First-principles data

ordered Hf0.5Ti0.5O2 (#7) | GGA-PBEsol | volumetric mass density: 7.054 g/cm3 | average nearest-neighbour interatomic distance: 1.932 Å | length of lattice vector a: 5.602 Å | lattice constant b: 4.721 Å | c: 5.637 Å | angle β between the conventional lattice vectors a and c: 113.5 degrees; vs experiment: Hf0.5Ti0.5O2 (Pbcn): density 7.21 g/cm³
FeCo3 (#123) | GGA-PBE | volumetric mass density: 8.681 g/cm3 | average nearest-neighbour interatomic distance: 2.478 Å | length of lattice vector a: 2.501 Å | c: 7.113 Å | shortest Co–X distance (X any atom): 2.470 Å
CaAl2Si2-type BaCd2As2 | GGA-PBE | volumetric mass density: 5.965 g/cm3 | average nearest-neighbour interatomic distance: 2.896 Å | length of lattice vector a: 4.598 Å | c: 7.784 Å | average distance from the Ba site to its 6 nearest neighbors: 3.353 Å; vs experiment: a = 4.492, c = 7.689 Å (powder X-ray diffraction)
NbMoS2Se2 (P-6m2) | PBE+D3(BJ) | volumetric mass density: 5.937 g/cm3 | average nearest-neighbour interatomic distance: 2.499 Å | length of lattice vector a: 3.277 Å | c: 12.35 Å | average distance from the Mo site to its 6 nearest neighbors: 2.430 Å
In3Sc2AlN6 (#157) | LDA | volumetric mass density: 5.510 g/cm3 | average nearest-neighbour interatomic distance: 2.001 Å | length of lattice vector a: 5.943 Å | c: 5.373 Å | average distance from the Sc site to its 4 nearest neighbors: 2.099 Å
LiCuO (#67) | GGA-PBEsol | volumetric mass density: 3.924 g/cm3 | average nearest-neighbour interatomic distance: 1.818 Å | length of lattice vector a: 5.495 Å | lattice constant b: 5.988 Å | c: 4.449 Å | average distance from the Li site to its 2 nearest neighbors: 1.816 Å
InBAl2P4 (P3m1) | GGA-PBEsol | volumetric mass density: 3.261 g/cm3 | average nearest-neighbour interatomic distance: 2.249 Å | length of lattice vector a: 3.751 Å | c: 12.68 Å | average distance from the B site to its 4 nearest neighbors: 2.182 Å
ordered GaP0.6As0.4 (#119) | GGA-PBE | volumetric mass density: 4.473 g/cm3 | average nearest-neighbour interatomic distance: 2.419 Å | length of lattice vector a: 3.963 Å | c: 27.96 Å | average distance from the Ga site to its 4 nearest neighbors: 2.425 Å
Sn5Cu3O8 (P4mm) | rVV10 | volumetric mass density: 5.655 g/cm3 | average nearest-neighbour interatomic distance: 2.109 Å | length of lattice vector a: 3.884 Å | c: 17.76 Å | average distance from the Cu site to its 2 nearest neighbors: 1.998 Å
HfCrSb2 (P-3m1) | GGA-PBEsol (remark: not the ground state) | volumetric mass density: 9.084 g/cm3 | average nearest-neighbour interatomic distance: 2.743 Å | length of lattice vector a: 4.019 Å | c: 6.195 Å | average distance from the Hf site to its 8 nearest neighbors: 2.947 Å
InBAs2 (#160) | GGA-PBE | volumetric mass density: 5.366 g/cm3 | average nearest-neighbour interatomic distance: 2.249 Å | length of lattice vector a: 3.863 Å | c: 19.79 Å | average first-shell bond length around the As site: 2.253 Å
AgHgH3 (#221) | GGA-PBEsol | volumetric mass density: 9.094 g/cm3 | average nearest-neighbour interatomic distance: 2.082 Å | length of lattice vector a: 3.846 Å | average distance from the Ag site to its 12 nearest neighbors: 2.719 Å
ordered Cd0.5Zn0.5Te (#26) | GGA-PBE | volumetric mass density: 5.487 g/cm3 | average nearest-neighbour interatomic distance: 2.725 Å | length of lattice vector a: 4.500 Å | lattice constant b: 7.844 Å | c: 7.424 Å | average distance from the Te site to its 4 nearest neighbors: 2.773 Å
PtMoS2Te2 (#187) | PBE+D3(BJ) | volumetric mass density: 8.154 g/cm3 | average nearest-neighbour interatomic distance: 2.576 Å | length of lattice vector a: 3.474 Å | c: 11.89 Å | average distance from the Pt site to its 6 nearest neighbors: 2.444 Å
Sn2PbSi2 (#160) | GGA-PBEsol | volumetric mass density: 5.643 g/cm3 | average nearest-neighbour interatomic distance: 2.618 Å | length of lattice vector a: 4.343 Å | c: 54.12 Å | average distance from the Pb site to its 4 nearest neighbors: 2.758 Å
Ru2NiGe2Si (#156) | GGA-PBEsol | volumetric mass density: 9.290 g/cm3 | average nearest-neighbour interatomic distance: 2.497 Å | length of lattice vector a: 4.163 Å | c: 5.171 Å | average distance from the Ru site to its 14 nearest neighbors: 2.736 Å
GaC2N (#25) | GGA-PBEsol | volumetric mass density: 5.385 g/cm3 | average nearest-neighbour interatomic distance: 1.673 Å | length of lattice vector a: 2.705 Å | lattice constant b: 2.813 Å | c: 4.367 Å | average distance from the Ga site to its 4 nearest neighbors: 1.924 Å
Mg3SeTe2 (P3m1) | GGA-PBEsol | volumetric mass density: 3.653 g/cm3 | average nearest-neighbour interatomic distance: 2.676 Å | length of lattice vector a: 4.431 Å | c: 10.88 Å | average distance from the Mg site to its 4 nearest neighbors: 2.719 Å
cubic perovskite SrFeO3 (Pm-3m), spins alternating (110) planes | GGA-PBE | volumetric mass density: 5.510 g/cm3 | average nearest-neighbour interatomic distance: 2.091 Å; vs experiment: SrFeO3 (perovskite, Pm-3m): density 5.488 g/cm³ (from unit-cell volume)
Zn3PbO4 (R3m) | rev-vdW-DF2 | volumetric mass density: 7.118 g/cm3 | average nearest-neighbour interatomic distance: 2.044 Å | length of lattice vector a: 3.335 Å | c: 33.94 Å | average first-shell bond length around the Zn site: 2.011 Å
Cr6RuCoN2 (#123) | GGA-PBE | volumetric mass density: 7.678 g/cm3 | average nearest-neighbour interatomic distance: 2.044 Å | length of lattice vector a: 3.783 Å | c: 7.555 Å | average distance from the Co site to its 12 nearest neighbors: 2.666 Å
ordered Sn0.5Ge0.5O (#166) | GGA-PBEsol | volumetric mass density: 6.484 g/cm3 | average nearest-neighbour interatomic distance: 2.394 Å | length of lattice vector a: 3.401 Å | c: 17.13 Å | average distance from the O site to its 6 nearest neighbors: 2.430 Å
PtSi (#186) | r²SCAN | volumetric mass density: 9.663 g/cm3 | average nearest-neighbour interatomic distance: 2.327 Å | length of lattice vector a: 3.572 Å | c: 6.941 Å | shortest Pt–X distance (X any atom): 2.327 Å; vs experiment: PtSi (MnP type, Pnma): density 12.394 g/cm³ (X-ray density)
Ta2CrSi6 (#21) | GGA-PBE | volumetric mass density: 7.748 g/cm3 | average nearest-neighbour interatomic distance: 2.518 Å | length of lattice vector a: 4.657 Å | lattice constant b: 8.248 Å | c: 6.499 Å | average distance from the Ta site to its 10 nearest neighbors: 2.675 Å